First-principles data

Q: What does DFT (PBEsol) give for CaTl₂MoWO₈ (R3m, no. 160)?
A: The volume is 16.8 Å³ per atom.

Q: What does DFT (PBEsol) give for ordered Sn₀.₅Ge₀.₁₂₅Si₀.₃₇₅ (Amm2, no. 38)?
A: The volume is 27.2 Å³ per atom.

Q: What does HSE06 hybrid DFT give for In₂AlN₂Sb (P3̄m1, no. 164)?
A: The volume is 15.4 Å³ per atom.

Task: estimate the DFT (PBEsol) result for LaMnC₂ (P4₁, no. 76).
Answer: volume 13.8 Å³ per atom

Q: What does EAM (force field) give for Fe₄Cu₃Pt₂ (Imm2, no. 44) (remark: doubtful: it relaxed to a cell whose proportions differ from the given one's by over 8%)?
A: The volume is 11.9 Å³ per atom.

Task: estimate the r2SCAN meta-GGA result for Ba2Cu2AsSbF2 (P4mm) (+1.2% biaxial strain in the (001) plane).
Answer: volume 21.8 Å³ per atom

Experimentally, CaC2 (P-1) has a volume of 16.32 Å³/atom (diffraction).
Q: What does PET-OMAD-S (machine-learned potential) give for monoclinic calcium dicarbide-III?
A: The volume is 15.7 Å³ per atom.

Q: What does r2SCAN meta-GGA give for Sc3HfCd4 (P4/mmm)?
A: The volume is 21.5 Å³ per atom.

Task: estimate the DFT (PBEsol) result for Rh₂NiAl₄ (R3̄m, no. 166) ((0001) plane strained biaxially by -4.5%).
Answer: volume 13.5 Å³ per atom

Q: What does DFT (PBEsol) give for BaSnZrTiO6 (P4mm) (-0.75% biaxial strain in the (001) plane)?
A: The volume is 13.7 Å³ per atom.

Task: estimate the r2SCAN meta-GGA result for LaCr₂SiGeC (P4mm, no. 99).
Answer: volume 15.4 Å³ per atom

Q: What does MACE-MPA-0 (machine-learned potential) give for Bi₂Te₃O₁₀ (C2/c, no. 15) ((001) plane strained biaxially by -1.5%) (remark: doubtful: it relaxed to a cell whose proportions differ from the given one's by over 8%)?
A: The volume is 17.2 Å³ per atom.

Q: What does PET-OMat-S (machine-learned potential) give for TiAl3-type Pd₃In (under uniaxial strain of +3% in the [100] direction)?
A: The volume is 16.6 Å³ per atom.

Q: What does PET-OMat-S (machine-learned potential) give for V₂CoGa (Immm, no. 71)?
A: The volume is 12.6 Å³ per atom.

Task: estimate the DFT (PBEsol) result for ordered In₀.₄Ga₀.₆P₀.₈As₀.₂ (Cm, no. 8) (under uniaxial strain of -1% in the [100] direction).
Answer: volume 22.4 Å³ per atom

Task: estimate the r2SCAN+rVV10 result for C10ZnMn2O10 (P-1).
Answer: volume 14.2 Å³ per atom

Q: What does HSE06 hybrid DFT give for Li₃AsSe₄ (P4̄3m, no. 215)?
A: The volume is 23.9 Å³ per atom.

Task: estimate the MACE-MPA-0 (machine-learned potential) result for Fe₅CoNi₂ (I4/mmm, no. 139).
Answer: volume 11.6 Å³ per atom

Task: estimate the r2SCAN meta-GGA result for YPd₄Cu₂Ga (R3̄m, no. 166).
Answer: volume 15.4 Å³ per atom

Task: estimate the DFT-LDA result for InGaMgO4 (R3m) (-0.8% biaxial strain in the (0001) plane).
Answer: volume 11.3 Å³ per atom

Q: What does PET-OMat-S+D3(BJ) (machine-learned potential) give for La2SnBr2 (R-3m) (+2% biaxial strain in the (0001) plane)?
A: The volume is 35.5 Å³ per atom.

Measurements on GaP (F-43m) at ambient pressure find a volume of 20.24 Å³/atom (diffraction).
Task: estimate the DFT (PBEsol) result for 2H-gallium monophosphide (at p = 6 GPa).
Answer: volume 18.9 Å³ per atom

Task: estimate the r2SCAN meta-GGA result for Mg2Y3Sn (P-3m1) (-2.4% biaxial strain in the (0001) plane).
Answer: volume 25.6 Å³ per atom

Task: estimate the SevenNet-0 (machine-learned potential) result for ordered Mg₀.₅Zn₀.₅O (R3m, no. 160).
Answer: volume 12.4 Å³ per atom